Simulation summary

With DFT-PBEsol, we obtain for BaTa2O6 (P-31m) (remark: without LO-TO splitting) a highest zone-center phonon of 759 cm-1.
Calculations on LaYAgZn (F$\bar{4}$3m) with DFT-PBEsol (remark: without LO-TO splitting) yield a highest zone-center phonon of 128 cm-1.
With PET-MAD-S 1.6 (machine-learned potential), we obtain for Zr2AgGa (P4/mmm) (remark: without LO-TO splitting) a highest zone-center phonon of 209 cm-1.
With DFT-HSE06, we obtain for TaPt$_{2}$ (Immm) (pressure: 3 GPa) (remark: without LO-TO splitting) a highest zone-center phonon of 179 cm-1.
With DFT-PBEsol, we obtain for TiTa$_{2}$Nb$_{3}$ (P4/mmm) (+3% [110] uniaxial strain) (remark: without LO-TO splitting) a highest zone-center phonon of 213 cm-1.
Calculations on CsRb3Tl2In2Te4 (Pm) with DFT-PBEsol (remark: without LO-TO splitting) yield a highest zone-center phonon of 126 cm-1.
With DFT-PBEsol, we obtain for Ga$_{4}$AlAs$_{3}$N$_{2}$ (C2) (pressure: 4 GPa) (remark: without LO-TO splitting) a highest zone-center phonon of 621 cm-1.
Calculations on Ti$_{2}$TaAu (Ama2) with DFT-PBEsol (remark: without LO-TO splitting) yield a highest zone-center phonon of 341 cm-1.
With HISS, we obtain for MgAuGa (F-43m) (remark: without LO-TO splitting) a highest zone-center phonon of 237 cm-1.
With DFT-HSE06, we obtain for Ba$_{2}$Ga$_{3}$Si (P6/mmm) (biaxially strained by -3% in the (11$\bar{2}$0) plane) (remark: without LO-TO splitting) a highest zone-center phonon of 345 cm-1.
With PET-MAD-S 1.6 (machine-learned potential), we obtain for Pd$_{3}$Cu$_{2}$Ge (Cmmm) (-3% [010] uniaxial strain) (remark: without LO-TO splitting) a highest zone-center phonon of 215 cm-1.
Calculations on TiMo$_{2}$S$_{5}$Se (P3m1) with r²SCAN+D3(BJ) (remark: without LO-TO splitting) yield a highest zone-center phonon of 459 cm-1.
Calculations on ordered Zr$_{1.5}$Ti$_{0.5}$BiSb (P3m1) with DFT-PBEsol (remark: without LO-TO splitting) yield a highest zone-center phonon of 246 cm-1.
Calculations on Ta$_{5}$V (P4/mmm) (uniaxial ε_[110] = +3%, ε$_{⊥}$ = 0) with DFT-PBEsol (remark: without LO-TO splitting) yield a highest zone-center phonon of 201 cm-1.
With optB88-vdW, we obtain for SrLiBi (P6$_{3}$/mmc) (remark: without LO-TO splitting) a highest zone-center phonon of 359 cm-1.
With DFT-r2SCAN, we obtain for CoAl$_{2}$ (Fm$\bar{3}$m) (remark: without LO-TO splitting) a highest zone-center phonon of 332 cm-1.
With PET-OMat-S+D3(BJ) (machine-learned potential), we obtain for ordered In$_{0.5}$Ga$_{0.5}$S (R3m) (-1% [0001] uniaxial strain) (remark: without LO-TO splitting) a highest zone-center phonon of 330 cm-1.
With rVV10, we obtain for PtSBr$_{2}$ (P2$_{1}$/m) (biaxially strained by +1% in the (100) plane) (remark: without LO-TO splitting) a highest zone-center phonon of 357 cm-1.
Calculations on GeClBr (C2/m) with rVV10 (remark: doubtful: it relaxed to a cell whose proportions differ from the given one's by over 8%; without LO-TO splitting) yield a highest zone-center phonon of 218 cm-1.
With DFT-r2SCAN, we obtain for Sc$_{6}$WO$_{12}$ (R$\bar{3}$) (remark: without LO-TO splitting) a highest zone-center phonon of 840 cm-1.
Calculations on LuCuO$_{2}$ (P6$_{3}$/mmc) with PET-OMat-S+D3(BJ) (machine-learned potential) (remark: without LO-TO splitting) yield a highest zone-center phonon of 738 cm-1.
With DFT-HSE06, we obtain for FeSi-type RuSi (P213) (+1% uniaxial strain along [110], other dimensions held) (remark: without LO-TO splitting) a highest zone-center phonon of 457 cm-1.
With PET-OMat-S (machine-learned potential), we obtain for HfTa$_{2}$V$_{3}$C$_{3}$ (P3m1) (remark: without LO-TO splitting) a highest zone-center phonon of 623 cm-1.
With DFT-PBEsol, we obtain for BSi$_{2}$As (I$\bar{4}$2d) (biaxially strained by +1.5% in the (001) plane) (remark: without LO-TO splitting) a highest zone-center phonon of 725 cm-1.
Calculations on ordered KAgSe$_{0.5}$Te$_{0.5}$ (P$\bar{6}$m2) with N12 (remark: without LO-TO splitting) yield a highest zone-center phonon of 158 cm-1.
With BEEF-vdW, we obtain for Rb$_{2}$CdF$_{2}$Cl$_{2}$ (I4/mmm) (remark: without LO-TO splitting) a highest zone-center phonon of 275 cm-1.
Calculations on Sr$_{2}$Au (Fm$\bar{3}$m) with DFT-PBEsol (remark: without LO-TO splitting) yield a highest zone-center phonon of 124 cm-1.
Calculations on carbon (R$\bar{3}$m) (shear strain of +3.6% between the [1$\bar{1}$00] and [0001] directions) with r²SCAN+rVV10 (remark: doubtful: the k-mesh, or the interpolation on it, may be too coarse; without LO-TO splitting) yield a highest zone-center phonon of 1613 cm-1. When unstrained C (diamond, Fd-3m) is measured, the highest zone-centre phonon is 1332 cm⁻¹ (single crystal, Raman).
Calculations on Hf$_{2}$WPd (P4/mmm) with DFT-PBEsol (remark: without LO-TO splitting) yield a highest zone-center phonon of 168 cm-1.
Calculations on wolframite nickel tungsten oxide (biaxially strained by +1.5% in the (010) plane) with MACE-MPA-0 (machine-learned potential) (remark: not the ground state; without LO-TO splitting) yield a highest zone-center phonon of 822 cm-1. Measurements on unstrained NiWO4 (monoclinic wolframite, P2/c) find a highest zone-centre phonon of 892 cm⁻¹ (single crystal, 300 K, polarized Raman scattering).
Calculations on Rb$_{2}$AgAuTe$_{2}$ (P$\bar{6}$m2) with PET-MAD-S 1.6+D3(BJ) (machine-learned potential) (remark: without LO-TO splitting) yield a highest zone-center phonon of 144 cm-1.
With DFT-r2SCAN, we obtain for RbCa2Cl5 (Immm) (+1.2% shear strain between [010] and [100]) (remark: without LO-TO splitting) a highest zone-center phonon of 256 cm-1.